Computed values

[PBEsol] orthorhombic BaSrSnTiO6 (Pmmm, orthorhombic): volume = 13.0 Å³ per atom
[SevenNet-0 (machine-learned potential)] rhombohedral SrTi2HfO6 (R32, rhombohedral), pressure: 3 GPa: volume = 11.5 Å³ per atom
[PBEsol] tetragonal KFe2As2 (I4/mmm, tetragonal): volume = 18.9 Å³ per atom
[PBE] hexagonal Rb4CuPBr3 (P-6m2, hexagonal), pressure: 0.5 GPa: volume = 40.7 Å³ per atom
[SevenNet-0+D3(BJ) (machine-learned potential)] CuAuClI (Pmm2): volume = 22.9 Å³ per atom
[PBEsol] PdTe2 (Pa-3): volume = 23.7 Å³ per atom; vs observed: PdTe2 (P-3m1): volume 23.90 Å³/atom (113 K, diffraction)
[PBEsol] monoclinic Ba2Bi2O2Se3 (C2/m, monoclinic), uniaxial [010] strain of +0.75%: volume = 26.2 Å³ per atom; vs observed: unstrained Ba2Bi2O2Se3 (P21/c): volume 26.45 Å³/atom (295 K, diffraction)
[PET-MAD-S 1.6+D3(BJ) (machine-learned potential)] tetradymite-type Sb2SeTe2 (R-3m), +1.2% uniaxial strain along [0001]: volume = 31.3 Å³ per atom; vs observed: unstrained Sb2SeTe2 (R-3m): volume 30.32 Å³/atom (302 K, diffraction)